Computed values

At the r²SCAN level, tetragonal FeCu4S4 (I-42m) (+2% uniaxial strain parallel to [001]) shows a lowest optical phonon at the zone centre (negative if imaginary) of 85.27 cm⁻¹.

According to r²SCAN, LiNi2Si (Fm-3m) has a phonon-limited resistivity at 300 K of 6.4 μΩ cm.

At the LDA level, tetragonal Ba2LiCu (P4/mmm) (remark: doubtful) shows a mean Fermi velocity of 3.378 10⁵ m/s.

In experiments on AgAlS2 (I-42d), the band gap is 3.13 eV (single crystal, room-temperature gap). At the r²SCAN level, trigonal AgAlS2 (silver aluminum sulfide) (P3m1) shows a calculated band gap of 2.32 eV.

At the r²SCAN level, Mo2Rh3Ni (P-6m2) (remark: doubtful) shows a formation energy of -0.06 eV/atom.

At the PET-OMAD-S (machine-learned potential) level, tetragonal ordered In0.8Al0.2Sb (I-4m2) shows a volume of 33.4 Å³/atom.

At the r²SCAN level, Mo3As (Pm-3n) shows a lowest optical phonon at the zone centre (negative if imaginary) of 94.09 cm⁻¹, an electron-phonon coupling constant λ of 0.776 and an electrons' mean free path at 300 K of 3.849 nm.

According to TM, R-niobium pentoxide (C2/m) (+2% [010] uniaxial strain, lateral dimensions fixed) has an energy relative to the unstrained cell of 4.604 meV/atom and a uniaxial stress, positive in tension of 5.623 GPa.